We ran r2SCAN on Ir4Sb4TeS3 (R3) and found that its hole effective mass mh* harmonically averaged over directions is 0.453 m_e and its alloy formation enthalpy from the P213 parent compounds IrSbTe and IrSbS is 53.09 meV per atom.
We ran PBEsol on N substituting for C (next to 3 Hf and 3 Ta) in V2HfTa2C5 (R3m) (1 in 20) and found that its electronic density of states near the Fermi level (within about 0.4 eV) is 0.392 states/eV per atom.
We ran r2SCAN on Hg4Zn3Cd3S6Te4 (Cm) and found that its atomic volume is 27.3 Å³/atom.
When hexagonal ordered Ba0.5Ca0.5As (#187) is calculated with r²SCAN+D4, the theoretical band gap Eg is 0.21 eV.
When the (0 0 1) facet of orthorhombic Pt6Pd5Ga (#71) (thickness t = 11.7 Å) is calculated with r2SCAN, the mean NN distance is 2.707 Å, the separation of the film's two opposite outermost atomic planes is 9.826 Å and the smallest interatomic separation is 2.638 Å.
When V_O⁰ (site 4 of 5) in monoclinic ordered Mg0.2Cd0.2Zn0.6O (#8) (30-atom host supercell) is calculated with HSE06, the theoretical maximum bandgap in the neighbourhood of the Fermi energy is 2.692 eV and the theoretical energy of the lowest unoccupied state relative to the highest occupied state is 2.692 eV.
We ran HSE06+D3(BJ) on a two-dimensional (2D) nanosheet of rhombohedral Sc3CF3 (#148) (1-layer-thick film) (remark: doubtful: it includes the strain energy of another functional's geometry) and found that its formation energy per atom is -2.56 eV atom⁻¹.
When Zn_Al (8-fold site) in tetragonal Y2Pt4AgAl3 (#115) (doped with 16.7% zinc) is calculated with r2SCAN, the electronic density of states near the Fermi level (within about 0.4 eV) is 0.412 states/eV per atom.
When Ag substituting for Hf in Hf2Si (I4/mcm) (1 in 16) is calculated with r2SCAN, the electronic density of states near the Fermi level (within about 0.4 eV) is 0.527 states/eV per atom.
When B_Mn⁰ in rhombohedral SrB2MnO6 (#148) (40-atom host supercell) is calculated with PBEsol, the theoretical maximum bandgap in the neighbourhood of the Fermi energy is 1.450 eV and the theoretical energy of the lowest unoccupied state relative to the highest occupied state is 0.000 eV.
When the (110) surface of KF (Pm-3m) (9.0 Å film) is calculated with LAK, the theoretical minimum direct band gap is 5.456 eV. Experimentally, bulk KF (Fm-3m) has a band gap of 10.9 eV.
When monoclinic BaTiV2O8 (#12) is calculated with r2SCAN, the minimum optical phonon frequency ω_min at the Γ point (imaginary modes negative) is 43.37 cm^-1.
When V_Ca⁰ in rhombohedral rubidium calcium trichloride (#161) (pure-element reservoirs, 40-atom supercell) is calculated with optB88-vdW (remark: doubtful: it includes the strain energy of another functional's geometry), the E_form is 9.72 eV.
When monoclinic Bi2SbGaTe6 (#6) is calculated with LDA, the electronic density of states near the Fermi level (within about 0.2 eV) is 0.105 states/eV per atom.
We ran HSE06 on V_N⁰ (next to 1 Al and 3 Ga) in trigonal ordered Ga2.5Al0.5N2P (#143) (36-atom host supercell) and found that its theoretical energy of the lowest unoccupied state relative to the highest occupied state is 0.000 eV.
When O_F (site 1 of 3) in monoclinic SnF3 (#15) (substitution level 1/36) is calculated with HSE06 (remark: doubtful), the theoretical maximum bandgap in the neighbourhood of the Fermi energy is 1.391 eV.
When Li_i⁰ in monoclinic MgMnO2 (#12) (32-atom host supercell) is calculated with PBEsol+DMFT, the maximum long-time d-shell magnetic moment in the paramagnetic phase is 4.850 μ_B and the largest equal-time local magnetic moment of any d shell is 4.864 μ_B.
We ran r²SCAN+SOC on the (1 1 0) facet of tetragonal ordered Hf0.5Zr2.5Ru2 (#123) (thickness t = 4.6 Å) and found that its work function is 3.89 eV.
We ran r²SCAN+SOC on V_Cu⁰ (site 1 of 2) in tetragonal Ti2IrPtCu2Al2 (#115) (32-atom host supercell) and found that its electronic density of states near the Fermi level (within about 0.4 eV) is 0.546 states/eV per atom.
When the (1 1 0) facet of tetragonal AgInSn2 (#123) (thickness t = 9.3 Å) is calculated with PBEsol, the electronic density of states near the Fermi level (within about 0.2 eV) is 0.434 states/eV per atom.
When the (1 0 0) facet of tetragonal BaPdP (#109) (thickness t = 10.9 Å) is calculated with LDA, the work function is 3.24 eV.
We ran rVV10 on triclinic titanium tritelluride (#2) and found that its a-axis length is 3.785 Å, its b-axis lattice constant is 6.017 Å, its cell parameter along the c axis is 10.08 Å, its mass density is 6.299 g cm⁻³, its mean NN distance is 2.860 Å and its Ti–neighbour distance averaged over the 8 closest atoms is 2.961 Å.
We ran r2SCAN on Li_Ga (site 4 of 4) in triclinic ordered Ga0.7Al0.3 (#2) (substitution level 1/28) (remark: doubtful: it includes the strain energy of another functional's geometry) and found that its substitution energy is -1.22 eV.
We ran HSE06 on rhombohedral Zr2Ta3C5 (#166) and found that its formation energy per atom is -0.90 eV atom⁻¹.
We ran PET-MAD-S 1.6 (machine-learned potential) on tetragonal WIrRhAl (#139) and found that its formation energy per atom is -0.63 eV atom⁻¹.
When the (11-20) surface of NbV2C2 (R-3m) (6.0 Å film) is calculated with HSE06, the theoretical band gap Eg is 0.00 eV.
When tetragonal Cs2UI2Br4 (#139) is calculated with PBEsol, the largest atomic spin magnetic moment is 1.937 μ_B and the alloy formation enthalpy from the Fm-3m parent compounds Cs2UBr6 and Cs2UI6 is 1.934 meV per atom.
When Al substituting for B in TiB (Pnma) (1 in 16) is calculated with HSE12s, the electronic density of states near the Fermi level (within about 0.4 eV) is 0.370 states/eV per atom.
We ran rev-vdW-DF2 on monoclinic Mg5HgO6 (#12) (remark: doubtful: the cell and its end members may not have kept one structure) and found that its alloy formation enthalpy from the P3221 parent compounds HgO and MgO is 104.4 meV per atom.
When the (1 0 0) facet of tetragonal RbMgAgTe2 (#119) (thickness t = 11.2 Å) is calculated with HSE06, the E_surf is 0.40 J m⁻².
When the (100) surface of Ag3AsSe4 (Pmn21) (8.0 Å film) is calculated with PBEsol, the E_surf is 0.21 J m⁻².
We ran SOGGA11 on Lu substituting for Nb in Nb3Au (Pm-3n) (1 in 24) and found that its electronic density of states near the Fermi level (within about 0.4 eV) is 1.106 states/eV per atom.